compound & space group & case & experiment & functional & result \\
\hline
BN & Fmm2, #42 & at 4 gigapascals & BN (hexagonal layered, P63/mmc): smallest direct gap 6.36 eV (film, 300 K, photocurrent excitation spectroscopy) & GFN1-xTB (tight binding) & calculated smallest direct gap 3.750 eV \\
Zn2TeS & P-4m2, #115 & - & - & LDA & energy of mixing from ZnTe and ZnS in the F-43m structure 65.30 meV/atom \\